Computed values

Calculations on ZrTe2 (space group Cmce) with LDA yield an energy of formation of -0.92 eV/atom. Experimentally, ZrTe2 (P-3m1) has a formation enthalpy of -294.1 kJ/mol (powder, 298.15 K, fluorine combustion calorimetry). With GGA-PBEsol, we obtain for Cs2AgSbCl6 (space group P4/mmm) an energy of formation of -1.29 eV/atom. Calculations on α-cristobalite GeO2 (space group P41212) with GGA-PBE yield an energy of formation of -1.61 eV/atom. In the lab, GeO2 (phase not stated) shows a formation enthalpy of -580 kJ/mol, or -2.004 eV/atom (298 K). With GGA-PBE, we obtain for BaTiSb2 (space group I4/mmm) an energy of formation of -0.63 eV/atom.